Simulation summary

Within HSE12s, In5GaP2As4 [P4mm] is found to have a calculated band gap Eg of 0.0 eV.
Within SCAN+rVV10, MnPdSeS3 [Cm] (+1.6% uniaxial strain along [010], other dimensions held) is found to have a maximum site-projected spin moment of 3.149 μ_B, a strain-induced change in total energy of 1.955 meV per atom and a uniaxial stress σ (positive in tension) of 2.073 GPa.
Within PBEsol, indium molybdenum oxide (In6MoO12) [R-3] (remark: without LO-TO splitting) is found to have an ω_max(Γ) of 765 cm-1.
Within MACE-MPA-0 (machine-learned potential), gallium bismuth sulfide (GaBiS4) [Cmmm] is found to have a ΔEf of 0.0 eV per atom.
Within HSE06, TaW3Pt2 [Cmmm] is found to have a lowest zone-center optical phonon frequency (negative if imaginary) of 30.52 cm-1.
α-Ta2C was studied in r2SCAN, where its volume per atom equals 14 Å³/atom. In the lab, it shows a volume of 13.77 Å³/atom (293 K, diffraction).
Hg3Zn3Se4Te2 [P3m1] (+1% biaxial strain in the (0001) plane) was studied in B3LYP (remark: doubtful: the k-mesh, or the interpolation on it, may be too coarse), where its calculated direct band gap equals 0.352 eV.
ScTa5 intermetallic [P-62m] (at 1 GPa) was studied in r2SCAN, where its density equals 13.81 g cm⁻³, its mean distance to the closest neighbouring atom equals 2.927 angstrom and its shortest Ta–X distance (X any atom) equals 2.878 angstrom.